As3 Ga4 In3 Sb4 [R3m] by HSEsol -> computed band gap E$_{g}$ 0.0 eV
Ga1 In1 S2, sheet, in the InGaSe$_{2}$ lattice by HSE06@PBE -> computed band gap E$_{g}$ 2.0 eV
AgScTe2 [P4/mmm], at 1 GPa by hybrid DFT (HSE06) -> computed band gap E$_{g}$ 0.0 eV
Ruddlesden-Popper Sr$_{2}$HfO$_{4}$, +1.6% (100) biaxial strain by DFT (PBEsol) -> computed band gap E$_{g}$ 3.6 eV
Al3 As2 P1 [C222] by SCAN -> computed band gap E$_{g}$ 1.6 eV
Si1 Ta1 Zr1 [Pnma] by SCAN -> computed band gap E$_{g}$ 0.0 eV
Ag1 Cu1 In2 Se4 [Fmm2] by DFT (PBEsol) -> computed band gap E$_{g}$ 0.0 eV [expt.: Ag1 Cu1 In2 Se4 (alloy, I-42d): band gap = 1.09 eV (film, 300 K, optical transmission)]
CuAu-ordered AlGaN$_{2}$ by PBE0 -> computed band gap E$_{g}$ 4.7 eV
Ga1 In10 Pb1 [C2] by DFT (PBE) -> computed band gap E$_{g}$ 0.0 eV
InGaN2 [P-4m2] by PBE+D4 -> computed band gap E$_{g}$ 0.3 eV [expt.: In0.5Ga0.5N (alloy, wurtzite, P63mc): band gap = 1.75 eV (film, 295 K, optical absorption)]
rutile (TiO$_{2}$), uniaxially strained by -1% along [001] by GW (G0W0 from PBE) -> computed band gap E$_{g}$ 3.2 eV [expt.: unstrained TiO2 (rutile, P42/mnm): band gap = 3.05 eV]
InBN2 [P3m1] by GW (G0W0 from PBE) -> computed band gap E$_{g}$ 0.9 eV
Cl4 In1 Na1 [P3m1], in the NaInBr$_{4}$ lattice by HSEsol -> computed band gap E$_{g}$ 0.0 eV
C4 Pd1 Pt1 Rb4 [P-3m1] by PBE0@PBE -> computed band gap E$_{g}$ 3.0 eV
α-quartz SiO$_{2}$, (0001) in-plane biaxial strain of +2.4%, no out-of-plane cell relaxation by PW91 -> computed band gap E$_{g}$ 5.7 eV [expt.: unstrained SiO2 (α-quartz, P3121): band gap = 8.9 eV]
Si3Ge2Sn [P3m1], +1.2% biaxial strain in the (0001) plane by DFT-LDA (remark: doubtful: so small a gap may close between the k-points) -> computed band gap E$_{g}$ 0.1 eV
NaLuS2 [R-3m] by TASK -> computed band gap E$_{g}$ 3.6 eV
O6 Pb1 Sn2 Sr1 [P4/mmm], in the SrCaSn$_{2}$O$_{6}$ lattice by HSE06@PBE -> computed band gap E$_{g}$ 3.1 eV
Al2PSb [R3m], at 4 GPa by hybrid DFT (HSE06) -> computed band gap E$_{g}$ 0.9 eV
S4 Se4 Sn3 Ti1 [P3m1] by DFT (PBEsol) -> computed band gap E$_{g}$ 0.2 eV
GeZn6O7 [C2/m] by hybrid DFT (HSE06) -> computed band gap E$_{g}$ 2.0 eV
InAu3Se2 [Pmma] by PBEsol+D3(BJ) -> computed band gap E$_{g}$ 0.0 eV
NaBaTiNbO6 [F-43m] by hybrid DFT (HSE06) -> computed band gap E$_{g}$ 3.0 eV
Al2 La1 O12 Y5 [Cm], shear strain of +3.38% between the [001] and [010] directions by HSE06@PBE -> computed band gap E$_{g}$ 6.1 eV
NaBi [P4/mmm], at 0.5 GPa by revPBE -> computed band gap E$_{g}$ 0.0 eV [expt.: NaBi (L1_0, P4/mmm) at ambient pressure: band gap = 0 eV (a metal, no gap)]
Cd2 Cl1 P1, sheet, uniaxial strain ε$_{yy}$ = +1.6%, y in-plane and ⊥ shortest lattice vector by PBE+D3 (remark: doubtful: so small a gap may close between the k-points) -> computed band gap E$_{g}$ 0.1 eV
Br2 Cl3 F3 [Cm] by HSE06@PBE -> computed band gap E$_{g}$ 3.1 eV
hexagonal GaP, -0.5% (0001) biaxial strain by DFT (PBE) -> computed band gap E$_{g}$ 1.4 eV [expt.: GaP (wurtzite, P63mc): band gap = 2.13 eV (nanostructure, 4 K)]
diamond cubic Si [Fd-3m] by hybrid DFT (HSE06) -> computed band gap E$_{g}$ 1.2 eV [expt.: band gap = 1.12 eV (diamond structure)]
O8 Si1 W1 Y2 [I-4], uniaxially strained by +1.5% along [001] by HSE06@PBE -> computed band gap E$_{g}$ 4.7 eV
Mn1 O4 Ru1 [Cmmm] by RPBE (remark: doubtful) -> computed band gap E$_{g}$ 0.0 eV
Cl4 Cs1 La1 [R-3m] by WC -> computed band gap E$_{g}$ 4.2 eV